Calculated properties

Within r2SCAN meta-GGA, trigonal Ba₃ZrRu₂O₉ [P3̄m1] is found to have a calculated VBM–CBM gap of 0.0 eV.
tetragonal PtHg₂ [P4/mmm] (uniaxial strain ε = +1.5% along [110]) was studied in WC, where its calculated VBM–CBM gap equals 0.0 eV.
Within r2SCAN meta-GGA, trigonal MoCoP₂ [P3̄m1] is found to have a calculated VBM–CBM gap of 0.0 eV.
Sn3S2Se4 [C2/m] (C2/m order with 56% unlike pairs) was studied in DFT-LDA, where its calculated VBM–CBM gap equals 0.4 eV.
Within DFT (PBE), rhombohedral Sr₂Hg₄CdAl [R3̄m] (lattice fixed to that of Sr₂Hg₄CdIn) is found to have a calculated VBM–CBM gap of 0.0 eV.
Within r2SCAN meta-GGA, Y3GeN3O2 [Fmm2] (+1.5% biaxial strain in the (001) plane, other dimensions held) is found to have a calculated VBM–CBM gap of 2.8 eV.
monoclinic PtPdSe₄ [P2₁/c] was studied in DFT-LDA (remark: doubtful: the gap is so narrow that the bands may be crossed or inverted), where its calculated VBM–CBM gap equals 0.1 eV.
rhombohedral Bi2Se3 [R-3m] was studied in HSEsol, where its calculated VBM–CBM gap equals 0.5 eV. Experimentally, it has a band gap of 0.28 eV (tetradymite type).
trigonal MgZnO₂ [P3m1] ((0001) biaxial strain, ε = +2%) was studied in GW (G0W0 from PBE), where its calculated VBM–CBM gap equals 3.3 eV. As measured, MgZnO2 (alloy, P63mc) has a band gap of 4.5 eV (film).
orthorhombic Ga₇AlSb₈ [Pmm2] ((001) biaxial strain, ε = -2.4%) was studied in DFT (PBEsol), where its calculated VBM–CBM gap equals 0.2 eV.
orthorhombic Rb₂Se₃ [Cmc2₁] (uniaxial strain ε = -2.25% along [010]) was studied in HSE06@PBE, where its calculated VBM–CBM gap equals 1.3 eV.
monoclinic Ta₃Nb₂C₅ [C2/m] was studied in DFT (PBE), where its calculated VBM–CBM gap equals 0.0 eV.
Within revPBE+D3(BJ), AgBiSeTe [R3m] (+2.4% biaxial strain in the (11-20) plane) is found to have a calculated VBM–CBM gap of 0.4 eV.
MgNiO2 [R-3m] was studied in DFT-LDA, where its calculated VBM–CBM gap equals 0.7 eV.
An isolated sheet of yttrium sesquiselenide was studied in HSE06@PBE, where its calculated VBM–CBM gap equals 3.0 eV.
tetragonal rutile stannic oxide ((110) biaxial strain, ε = -1%) was studied in r2SCAN+SOC, where its calculated VBM–CBM gap equals 2.0 eV. In experiments on unstrained SnO2 (rutile, P42/mnm), the band gap is 3.7 eV.
CuZnO2 [P3m1] (+2.25% shear strain between [1-100] and [0001]) was studied in r2SCAN meta-GGA, where its calculated VBM–CBM gap equals 0.0 eV.
cubic HfZrCuAl [F4̄3m] was studied in r2SCAN meta-GGA, where its calculated VBM–CBM gap equals 0.0 eV.
monoclinic HfZrSe₂Te₂ [Pm] (uniaxial ε_[010] = +2%, ε⊥ = 0) was studied in PBE+D3(BJ), where its calculated VBM–CBM gap equals 0.0 eV.
Within B3LYP, tetragonal HfTiZr₂O₈ [I4̄2m] (ε_biax = +2.25% in the (001) plane, all other strains zero) is found to have a calculated VBM–CBM gap of 5.2 eV.
orthorhombic TaMo₂ [Fmmm] ((001) biaxial strain, ε = -0.75%) was studied in DFT (PBE), where its calculated VBM–CBM gap equals 0.0 eV.
Within DFT (PBE), rhombohedral TaWC₂ [R3̄m] (uniaxial ε_[11̄00] = +2.4%, ε⊥ = 0) is found to have a calculated VBM–CBM gap of 0.0 eV.
monoclinic LiScBi₂O₇ [C2] was studied in HSE06 hybrid DFT, where its calculated VBM–CBM gap equals 1.9 eV.
Within DFT-LDA, rhombohedral Ge₂ZrSnO₆ [R3m] ((101̄0) biaxial strain, ε = +1%) is found to have a calculated VBM–CBM gap of 2.3 eV.
Ga5P2As2Sb [Cm] (+2% biaxial strain in the (001) plane) was studied in DFT-LDA, where its calculated VBM–CBM gap equals 0.3 eV.
Within DFT (PBEsol), orthorhombic Fe₃CoPd₄Ni₄ [Pmm2] ((001) biaxial strain, ε = -0.8%) is found to have a calculated VBM–CBM gap of 0.0 eV.
monoclinic ZnTiWO₆ [Cm] (uniaxial strain ε = +2% along [100]) was studied in DFT (PBE), where its calculated VBM–CBM gap equals 2.7 eV.
rhombohedral ScInN₂ [R3̄m] ((0001) biaxial strain, ε = -0.5%) was studied in DFT (PBE), where its calculated VBM–CBM gap equals 1.0 eV.
RuVSi4 [P4/mmm] was studied in r2SCAN meta-GGA, where its calculated VBM–CBM gap equals 0.0 eV.
Within HSE06 hybrid DFT, an isolated sheet of platinum diselenide is found to have a calculated VBM–CBM gap of 1.9 eV.
Within GW (G0W0 from PBE), GeSi11 [Pmm2] (+3% uniaxial strain along [010]) is found to have a calculated VBM–CBM gap of 0.7 eV.
Within AM05, rhombohedral In₂AlGaO₆ [R3] ((0001) biaxial strain, ε = +1%) is found to have a calculated VBM–CBM gap of 2.0 eV.